compound & symmetry & system & lab value & functional & atomic volume [Å^3/atom] \\
\hline
ReIr5 & Cmmm & -1.5% biaxial strain in the (001) plane & - & r2SCAN+SOC & 14.0 \\
TiCuAl2 & Fm-3m & - & - & N12 & 14.6 \\
Hf3 Si4 V1 & #47 & - & - & DFT-HSE06 & 16.5 \\
Ba1 O8 P2 Ti1 & #164 & - & - & BEEF-vdW & 14.6 \\
Sr2GeS4 & P21/m & - & - & PET-MAD-S 1.6 (machine-learned potential) & 25.3 \\
C3 Mn8 N1 & #12 & - & - & r2SCAN+rVV10 & 10.3 \\
Cl6 K1 Rb2 Tl1 & #148 & - & - & DFT-r2SCAN & 32.8 \\
scheelite-type CaWO$_4$ & - & biaxially strained by +1.5% in the (001) plane & unstrained CaWO4 (I41/a): volume = 13.03 Å³/atom (diffraction) & DFT-r2SCAN & 13.2 \\
Cu1 Sb3 Ti2 & #115 & - & volume = 22.18 Å³/atom (diffraction) & DFT-HSE06 & 19.6 \\
Y2Se3 & R-3c & - & - & AM05 & 28.2 \\
Ge9 Pb1 & #8 & - & - & MACE-MPA-0 (machine-learned potential) & 24.9 \\
L12 Pt3In & Pm-3m & -0.8% biaxial strain in the (111) plane & unstrained Pt3In (Pm-3m): volume = 15.86 Å³/atom (diffraction) & PET-OMAD-S (machine-learned potential) & 15.8 \\